Computed values

formula & space group & system & method & result & experimental value \\
\hline
CdZnS2 & R3m & on the lattice of CdZnSe2 & PBE & frequency of the lowest Γ-point optical mode (negative values denote imaginary frequencies) 60.01 cm^-1 & - \\
VSSe & - & sheet & WC & near-Fermi-level density of states (DOS, window half-width ≈ 0.2 eV) 0.594 states/eV per atom; degree of spin polarisation around E_F -2.55 %; largest on-site spin moment 0.536 Bohr magnetons & - \\
Fe2TiO5 & Cmcm & +3% biaxial strain in the (100) plane & CHGNet 0.3.0 (machine-learned potential) & mean atomic volume 12.2 Å³ per atom & unstrained Fe2TiO5 (Cmcm): volume = 11.32 Å³/atom (diffraction) \\
Ru2Ni2Cu & C2/m & -0.8% biaxial strain in the (100) plane & PBEsol & longest Ni–neighbour distance in the first coordination sphere 2.622 angstrom; ε_⊥ (normal to the (100) plane) 0.811 % & - \\
ordered Sn0.5Si0.5O2 & Cmmm & -2% (001) biaxial strain & GW (G0W0@PBEsol) & calculated minimum direct band gap 4.573 eV & - \\
Pd6GeSi2 & P-62m & uniaxial strain ∥ [11-20]: +1.5% & r2SCAN & strain averaged over the two transverse directions -0.672 % & - \\
Li2ZnAl & Fm-3m & - & PBE & frequency of the lowest Γ-point optical mode (negative values denote imaginary frequencies) 130.9 cm^-1 & - \\
Ba3SnTa2O9 & P-3m1 & - & PBEsol & mean atomic volume 15.3 Å³ per atom & - \\
Fe2V4O13 (iron tetrapolyvanadate) & Fmmm & - & PBE+U & ΔE_f -2.02 eV per atom & - \\
WMoN & I-4m2 & - & PBEsol & mean atomic volume 11.9 Å³ per atom & - \\
19H-silicon carbide & - & - & PBEsol & lattice constant a 3.080 angstrom; cell parameter along the c axis 47.87 angstrom; ρ 3.216 g/cc; avg. NN distance r_NN 1.886 angstrom; shortest center-to-vertex distance in the C coordination polyhedron 1.885 angstrom; longest C–neighbour distance in the first coordination sphere 1.895 angstrom & a = 3.079, c = 47.85 Å (19H); SiC (phase not stated): density = 3.21 g/cm³ (platelets) \\
NaNbO3 (sodium niobate) & Pm-3m & - & GW (G0W0@PBE) & calculated minimum direct band gap 3.471 eV & NaNbO3 (Pbcm): smallest direct gap = 4.45 eV (295 K, spectroscopic ellipsometry) \\